Simulation summary

Compound, Space group, Case, Theory, Remark, Result, experiment
ZrTiC2, R-3m, -, DFT-LDA, -, D(E) averaged from about 0.4 eV below to about 0.4 eV above E_F 0.169 states/eV per atom, -
CsKSe, "F-43m, no. 216", "(110)-oriented surface, 11.3 Å thick film", AM05, -, ionization potential (IP) 3.19 eV, -
AlInN4ScY, "Pm, no. 6", -, PET-MAD-S 1.6 (machine-learned potential), -, isotropic aggregate V_S 4.353 km s⁻¹; θ_D from the mean sound velocity 634.8 K, -
Al5As3GaI3, "Cm, no. 8", -, rVV10, -, heat of formation -0.31 eV/atom, -
Mo2Si6W, "C222, no. 21", "neutral Mo_{W}, 36-atom cell, μ_i = μ_i(pure element)", DFT-LDA, -, E_f -0.55 eV, -
platinum tetrafluoride, "Fdd2, no. 43", -, GGA-PBE, -, cell parameter a 9.483 Å; cell length b 9.593 Å; cell length c 6.042 Å; D_calc 6.551 g/cm^3; average nearest-neighbor distance 1.928 Å; closest atom–atom distance 1.884 Å, "a = 9.284, b = 9.59, c = 5.712 Å (293 K, diffraction, on the paper's own axes), density = 7.08 g/cm³"
L12 Pt3Ti, -, "(111)-oriented surface, 13.5 Å thick film", rev-vdW-DF2, -, D(E) averaged from about 0.2 eV below to about 0.2 eV above E_F 0.415 states/eV per atom, -
Pt3Se2Te4, "Cm, no. 8", -, SevenNet-l3i5 (machine-learned potential), without LO-TO splitting, highest phonon wavenumber at q = 0 (without LO–TO splitting) 169 cm-1, -
ClCsITl, "P4mm, no. 99", -, GGA-PBEsol, -, cell volume per atom 44.3 Å³ per atom, -
Cd4Se3Te3Zn2, "Cm, no. 8", -, GGA-PBEsol, -, D_calc 5.741 g/cm^3; average nearest-neighbor distance 2.563 Å; cell parameter a 7.516 Å; cell length b 13.01 Å; cell length c 7.100 Å; cell angle beta (conventional cell) 90.03 deg, -
MoSeTe, "P63mc, no. 186", "2D form, 1 ML", HSE06@PBE, doubtful, conduction band minimum below the vacuum level 3.06 eV, -
Pt2GeSi, Pm, -, DFT-LDA, -, D(E) averaged from about 0.4 eV below to about 0.4 eV above E_F 0.270 states/eV per atom, -
HfMoSi2C4, P3m1, "neutral Si vacancy (site 1 of 2), 32-atom cell", r²SCAN, -, average outward movement of the atoms coordinating the defect site 0.320 Å; maximum host-atom displacement Δr_max 0.399 Å, -
AlBiW, "I4mm, no. 107", "(100)-oriented surface, 8.8 Å thick film", GGA-PBE, -, surface formation energy 1.46 J/m2, -
ordered Sc0.8In0.2N, "I4/m, no. 87", "(001)-oriented surface, 4.5 Å thick film", GGA-PBE, -, average nearest-neighbor distance 2.165 Å; slab thickness between the outermost nuclei 2.520 Å; closest atom–atom distance 2.132 Å, -
Mo2W, "C2/m, no. 12", "(010)-oriented surface, 8.9 Å thick film", vdW-DF2, -, work function 4.41 eV, -
Al2AsIn6Sb7, "Cm, no. 8", -, GGA-PBEsol, -, D_calc 5.364 g/cm^3; average nearest-neighbor distance 2.683 Å; cell parameter a 12.72 Å; cell length b 9.019 Å; cell length c 11.02 Å; cell angle beta (conventional cell) 125.1 deg, -
ordered Mg0.5Hg0.5S, "R3m, no. 160", "(11-20)-oriented surface, 4.1 Å thick film", revPBE, -, computed energy band gap 2.67 eV, -
Ti5Ge3, P63/mcm, "neutral Ti vacancy (8-fold site), 32-atom cell, Ti-rich", GGA-PBEsol, -, E_f 2.49 eV, -
N2TiW, "P-3m1, no. 164", "(10-10)-oriented surface, 4.9 Å thick film", GGA-PBEsol, -, surface formation energy 2.23 J/m2, -
AgCo2Ta, "P4/mmm, no. 123", -, SCAN, -, D(E) averaged from about 0.4 eV below to about 0.4 eV above E_F 0.373 states/eV per atom, -
ordered Ge0.5Si0.5O2, "Cmmm, no. 65", "(010)-oriented surface, 12.3 Å thick film", HSE06@PBE, -, computed E_g^dir 4.097 eV, -
Ni3Pt, "C2/m, no. 12", "(110)-oriented surface, 8.8 Å thick film", DFT-LDA, doubtful: it includes the strain energy of another functional's geometry, surface formation energy 3.07 J/m2, -
Al4As2GaP3, "Cm, no. 8", "neutral As_{i}, 30-atom supercell", PBEsol+D3(BJ), -, computed widest band gap in the vicinity of the Fermi level 0.230 eV; computed E_LUMO − E_HOMO 0.000 eV, -
alpha-Sn, Fd-3m, "(001) surface, 13.1 Å film, hydrogen-capped", GGA-PBEsol, -, conduction band minimum below the vacuum level 4.35 eV, -
WSiC2, P3m1, "Cr substituting for W (site 1 of 2), 1 in 8", vdW-DF-cx, -, D(E) averaged from about 0.4 eV below to about 0.4 eV above E_F 0.347 states/eV per atom; degree of spin polarisation around E_F 2.99 %; net spin magnetisation per cell 1.115 μB; maximum local spin moment 0.882 μB, -
tetragonal YOCl, P4/nmm, "Zr substituting for Y, 1 in 8", DFT-LDA, -, computed widest band gap in the vicinity of the Fermi level 4.432 eV; computed E_LUMO − E_HOMO 0.132 eV, -
cubic perovskite potassium magnesium fluoride, -, "Bi_{Mg}, 25% Bi substitution", GGA-PBEsol, -, cell parameter a 4.172 Å; ⟨d⟩ from the doped site to its 6 NNs 2.350 Å; relative change in mean atomic volume 14.39 %, -
NiSeTe, "P3m1, no. 156", -, r2SCAN+D3(BJ), -, cell parameter a 3.699 Å; cell length c 5.053 Å, -
Ni2GeSi, Pmc21, -, GGA-PBEsol, -, cell volume per atom 12.5 Å³ per atom, -
Sr2CaF6, P-3m1, "(11-20) surface, 3.9 Å film", HSE06@PBE, -, conduction band minimum below the vacuum level 0.97 eV, -
8H-ZnS, P63mc, "Sb substituting for S (site 3 of 4), 1 in 24", PW91, "doubtful: the moment doesn't fit the electron count, so bands are partly filled on this k-mesh", net spin magnetisation per cell 0.712 μB; maximum local spin moment 0.155 μB, -